DFT results

compound; space group; system; functional; volume [Å³/atom]; expt.
trigonal ordered CdS0.5Te0.5; P3m1, no. 156; -; Stillinger-Weber (force field); 29.1; -
tetragonal Sc2Ag2Sn; P4/mbm, no. 127; -; DFT-PBE; 21.0; -
monoclinic HfGe2SiO8; Pm, no. 6; -; SevenNet-0 (machine-learned potential); 10.0; -
orthorhombic Ta2TiMoS8; Pmm2, no. 25; +0.5% (010) biaxial strain; r2SCAN+D3(BJ); 19.2; -
tetragonal NaTlI2; P4/mmm, no. 123; -; MACE-MPA-0 (machine-learned potential); 36.7; -
tetragonal Cu; I4/mmm, no. 139; -; DFT-PBEsol; 11.3; Cu (Fm-3m): volume 11.60 Å³/atom (diffraction)
orthorhombic PbPd3Se4; Pmmm, no. 47; -; MACE-MPA-0 (machine-learned potential); 25.6; -
rhombohedral ordered AlP0.5As0.5; R3m, no. 160; -; DFT-PBE; 22.2; -